Simulation summary

Calculations on Ti2Ge in I4/mcm with r2SCAN meta-GGA yield a bulk modulus of 139 GPa. With r2SCAN+D4, we obtain for a Ge4Se3S(001) slab in P-1 a surface energy of 0.22 J/m². With r2SCANh, we obtain for Y8Sc18SnN27 in P-3m1 an energy of formation of -1.99 eV per atom. Calculations on La4Te3S in R-3m with r2SCAN+rVV10 yield a density of 6.40 g/cm³, an energy above competing phases of 16 meV/atom, a cohesive energy of 5.42 eV/atom and a states at Fermi level of 0.55 per eV per atom. Calculations on Ho3CrO6 in R-3 (element: O) with r2SCAN, initial state alone yield a mean initial-state estimate of the O 1s binding energy of 527.50 eV and a range of the initial-state estimates of O 1s over the sites of 0.08 eV. Calculations on Nb2Se2S in P2_1/m with r2SCAN+rVV10 yield an energy of formation of -1.07 eV per atom. Calculations on the (107) surface of ZrTa2B4 in Immm with r2SCAN meta-GGA yield a work function of 4.46 eV. With G0W0 from r2SCAN (with r2SCAN's spin-orbit coupling added), we obtain for BiScSe3 in Pnma a calculated least direct gap by G0W0 with spin-orbit coupling of 1.54 eV and a calculated excess of the least direct gap over the band gap by G0W0 with spin-orbit coupling of 0.06 eV. Calculations on Zn2SiS4 in I-42m with derived from HSE06, and from the study of self-trapping (r2SCAN, with the carrier's self-interaction removed), with any spin-orbit correction yield a calculated band gap, with any spin-orbit shift, less the depth of the self-trapped hole's level of 3.34 eV. Calculations on Ag2Zn(SCN)4 in C2/c with r2SCAN+rVV10 yield a volume of 18.8 Å³ per atom. Measurements on it find a volume of 19.50 Å³/atom (178 K, diffraction). With r2SCAN meta-GGA, we obtain for a Ba3SrAg4(101) slab in Pm a surface energy of 0.48 J/m². With the study of adsorption in HSE06 (starting from r2SCAN's structures), we obtain for the (112) surface of LaCu4 in I-4m2 an adsorption energy of H by HSE06 of -0.834 eV. Calculations on the (10-1) surface of K3MoCl6 (potassium hexachloromolybdate(III)) in P2_1/c with r2SCAN+U+rVV10 yield a surface energy of 0.30 J/m². With r2SCAN meta-GGA, we obtain for the (211) surface of LaPd2O4 in I41/a (remark: on (211), with the saddle 0.53 eV below the gas) a barrier to splitting gaseous H2 in r2SCAN of 0 eV. With r2SCAN meta-GGA, we obtain for SrCdGe in Pnma a bulk modulus of 49 GPa. With r2SCAN meta-GGA, we obtain for Ga2Ge2O7 in C2/c a density of 4.95 g/cm³, an energy above competing phases of 44 meV/atom and a cohesive energy of 4.89 eV/atom.